| Compound | Space group | System | Functional | Remark | Result | experiment |
|---|---|---|---|---|---|---|
| CuSn$_{3}$O$_{4}$ | P4mm | (100) plane strained biaxially by +4.5%, remaining dimensions unchanged | LDA | - | density of electronic states g(E) within roughly 0.2 eV on either side of the Fermi level 0.234 states/eV per atom; mean in-plane stress (negative in compression) 4.302 GPa | - |
| Zr$_{2}$WMoN$_{4}$ | Cm | - | LDA | - | density of electronic states g(E) within roughly 0.2 eV on either side of the Fermi level 0.320 states/eV per atom | - |
| SiSn | P3m1 | - | SCAN | - | density of electronic states g(E) within roughly 0.2 eV on either side of the Fermi level 0.158 states/eV per atom | - |
| fluorite-type nickel disilicide | - | - | PBEsol | - | density of electronic states g(E) within roughly 0.2 eV on either side of the Fermi level 0.298 states/eV per atom; Fermi-surface average of v$_{F}$ 6.650 10⁵ m/s; Hill shear modulus 52.24 GPa; Young's modulus (Voigt–Reuss–Hill average) 141.2 GPa; stiffness matrix element C11 198.5 GPa; stiffness matrix element C12 138.7 GPa | - |
| Pt$_{2}$Al$_{3}$ | P-3m1 | - | PBE | - | density of electronic states g(E) within roughly 0.2 eV on either side of the Fermi level 0.174 states/eV per atom | - |
| Bi3Se4 | - | sheet | PBE | - | density of electronic states g(E) within roughly 0.2 eV on either side of the Fermi level 0.322 states/eV per atom | - |
| BaYAs | I4/mmm | - | AM05 | - | density of electronic states g(E) within roughly 0.2 eV on either side of the Fermi level 0.980 states/eV per atom | - |
| TiNiSi$_{2}$ | P4/mmm | - | PBEsol | - | density of electronic states g(E) within roughly 0.2 eV on either side of the Fermi level 0.473 states/eV per atom; Fermi-surface average of v$_{F}$ 4.334 10⁵ m/s | - |
| PtMn$_{3}$ | Pm-3m | - | PBE | not the ground state | density of electronic states g(E) within roughly 0.2 eV on either side of the Fermi level 1.178 states/eV per atom; spin polarization P close to the Fermi level 15.70 %; largest local spin magnetic moment μ$_{spin}$ 0.670 Bohr magnetons | ordered moment = 3 μB (for Mn, give or take 0.3, at 77 K, by neutron diffraction, on a powder) |
| vanadium trichloride | - | freestanding sheet | PBE | - | density of electronic states g(E) within roughly 0.2 eV on either side of the Fermi level 0.875 states/eV per atom; spin polarization P close to the Fermi level 100 %; largest local spin magnetic moment μ$_{spin}$ 1.911 Bohr magnetons | - |
| CaMnSe$_{3}$ | I4/m | - | vdW-DF-cx | not the ground state | density of electronic states g(E) within roughly 0.2 eV on either side of the Fermi level 0.330 states/eV per atom; largest local spin magnetic moment μ$_{spin}$ 3.139 Bohr magnetons | - |
| Co$_{2}$HfSi$_{2}$ | I4/mmm | - | TPSS | - | density of electronic states g(E) within roughly 0.2 eV on either side of the Fermi level 0.466 states/eV per atom | - |
| W2MoGe3Si3 | I4mm | - | PBEsol | - | density of electronic states g(E) within roughly 0.2 eV on either side of the Fermi level 0.176 states/eV per atom | - |
| MAX-phase Mo$_{2}$GaC | - | - | r2SCAN | - | density of electronic states g(E) within roughly 0.2 eV on either side of the Fermi level 0.523 states/eV per atom | - |
| L21 MnCo$_{2}$Ge | - | - | PBEsol | - | density of electronic states g(E) within roughly 0.2 eV on either side of the Fermi level 0.335 states/eV per atom; Fermi-surface average of v$_{F}$ 4.919 10⁵ m/s; spin polarization P close to the Fermi level 95.42 %; largest local spin magnetic moment μ$_{spin}$ 2.988 Bohr magnetons | ordered moment = 3.61 μB (for Mn, spin moment, neutron scattering) |
| Zr$_{2}$FePd$_{3}$ | R-3m | - | optB88-vdW | - | density of electronic states g(E) within roughly 0.2 eV on either side of the Fermi level 1.132 states/eV per atom; spin polarization P close to the Fermi level -33.54 %; largest local spin magnetic moment μ$_{spin}$ 2.547 Bohr magnetons | - |